DFT results

Task: estimate the GGA-PBE result for Al₃Pt₁₂Zn [No. 123].
Answer: atomic volume 15.1 Å3/atom

Q: What does MEAM (force field) give for CSi₂ [No. 156]?
A: The atomic volume is 12.7 Å3/atom.

Q: What does DFT-LDA give for H₈HfTiV₄ [No. 82] (pressurized to 16 GPa)?
A: The N(E) within ~0.4 eV of E_F is 0.488 states/eV per atom.

Experiment gives Si3N4 (P63/m) a highest zone-centre phonon of 1047 cm⁻¹ (Raman).
Task: estimate the GGA-PBEsol result for beta-Si3N4 [P63/m] (remark: without LO-TO splitting).
Answer: highest phonon wavenumber at q = 0 (without LO–TO splitting) 1043 1/cm

Q: What does GGA-PBE give for a freestanding sheet of MoS₂ (remark: without LO-TO splitting)?
A: The highest phonon wavenumber at q = 0 (without LO–TO splitting) is 459 1/cm.

In the lab, GaN (wurtzite, P63mc) shows a bulk modulus of 187 GPa (bulk material, high-pressure X-ray diffraction).
Task: estimate the PET-OMAD-S (machine-learned potential) result for GaN [No. 194].
Answer: B_0 215 GPa

Task: estimate the GGA-PBEsol result for SrCaTiSnO6 [Pmmm] (at 5 GPa).
Answer: atomic volume 12.1 Å3/atom

Q: What does GGA-PBEsol give for ClFPb [No. 194] (+1% axial strain along [0001] at fixed cross-section) (remark: doubtful)?
A: The CBM effective mass is 0.58 mₑ.

Q: What does GGA-PBEsol give for Ge3Si3N8 [R3] (remark: without LO-TO splitting)?
A: The highest phonon wavenumber at q = 0 (without LO–TO splitting) is 902 1/cm.

Q: What does MS2 give for a sheet of GaSe?
A: The electron affinity χ is 3.54 eV.

In experiments on O2Sn (P42/mnm), the band gap is 3.6 eV (300 K, optical).
Task: estimate the r²SCANh result for O₂Sn [No. 227].
Answer: computed bandgap 3.39 eV

Experiment gives Au (Fm-3m) a volume of 16.96 Å³/atom (diffraction).
Q: What does AM05 give for Au?
A: The atomic volume is 17.0 Å3/atom.

Q: What does GGA-PBEsol give for AlGaP₂ [No. 31] ((001)-plane biaxial strain: +3%) (remark: without LO-TO splitting)?
A: The highest phonon wavenumber at q = 0 (without LO–TO splitting) is 420 1/cm.

Task: estimate the GGA-PBE result for 2H AlCu₃ martensite ((010)-plane biaxial strain: +1%).
Answer: N(E) within ~0.2 eV of E_F 0.330 states/eV per atom, strain energy 1.512 meV/atom and mean in-plane stress σ_∥ (positive = tensile) 2.308 GPa

Task: estimate the HSE result for Al₂MgO₆Sn [No. 164] ((0001)-plane biaxial strain: -2%).
Answer: computed direct band gap 1.490 eV

Task: estimate the GGA-PBE result for C₃Nd₂Ni₁₇ [No. 166].
Answer: lattice parameter a 8.659 Å and cell parameter along the c axis 12.20 Å